Computed values

NbMoIr6 in P-6m2 by DFT (r2SCAN) => ΔHf -0.53 eV per atom
InGa6N4As3 in R3m by hybrid DFT (HSE06) (remark: doubtful: it includes the strain energy of another functional's geometry) => ΔHf -0.10 eV per atom
monoclinic Sr2CaIrS6 in No. 14 by MACE-MPA-0 (machine-learned potential) => ΔHf -1.21 eV per atom
tetragonal LuAg2O4 in No. 88 by DFT (r2SCAN) => mean atomic volume 12.2 A^3/atom
monoclinic TaHfW4 in No. 12 by PET-MAD-S 1.6 (machine-learned potential) (remark: without LO-TO splitting) => maximum zone-center phonon frequency (no LO-TO splitting) 187 cm⁻¹
antifluorite Mg2Sn by DFT (r2SCAN) => Voigt–Reuss–Hill shear modulus 36.36 GPa, E_Hill 86.59 GPa, second-order elastic constant C11 88.53 GPa, second-order elastic constant C12 25.69 GPa, second-order elastic constant C44 40.09 GPa [experiment: shear modulus 34.2 GPa (single crystal, isotropic average of measured single-crystal elastic constants), C11 82.4 GPa (300 K), C12 20.8 GPa, C44 36.6 GPa (sound velocities)]
monoclinic ordered MgPbP1.5As0.5 in No. 5, at the lattice parameters of Mg2Sn2P3As by DFT (PBEsol) => calculated direct band gap 0.407 eV
Mg3Lu4Al in P4/mmm by SCAN => calculated electronic band gap 0.00 eV
monoclinic Li2CrBr4 in No. 12, at the lattice parameters of Li2CrCl4 by hybrid DFT (HSE06) => highest spin moment of any atom 3.713 Bohr magnetons
CsPtF6 in R-3m, -2% uniaxial strain along [1-100] by DFT (r2SCAN) (remark: doubtful: the cells may differ in a second way, such as a distortion that only some of them made, so their differences needn't come from the stated change) => distance from cesium to the closest atom in its first coordination shell 3.000 angstrom, maximum distance from Cs to its first-shell neighbors 3.243 angstrom
cubic MnCo2Ge in No. 225 by PET-OMat-S (machine-learned potential) => mean atomic volume 11.8 A^3/atom
monoclinic Hf2TiSnTe6S2 in No. 10 by hybrid DFT (HSE06) => electronic DOS in a window of about ±0.4 eV centered on the Fermi energy 0.184 states/eV per atom
rhombohedral As4SeS2 in No. 166 by rev-vdW-DF2 => mean atomic volume 21.4 A^3/atom
monoclinic AlTa2W8 in No. 12 by DFT (r2SCAN) => Debye temperature from elastic wave velocities 333.8 K
rhombohedral Sr8AuN4 in No. 166, applied [11-20]–[0001] shear of +3.6% by DFT-LDA => electronic DOS in a window of about ±0.4 eV centered on the Fermi energy 0.246 states/eV per atom, energy relative to the unstrained structure 1.116 meV per atom, shear component of the stress tensor 0.386 GPa
hexagonal BaLiBi in No. 194, applied [0001]–[1-100] shear of +3.6% by DFT-LDA => electron band mass 0.07 m_e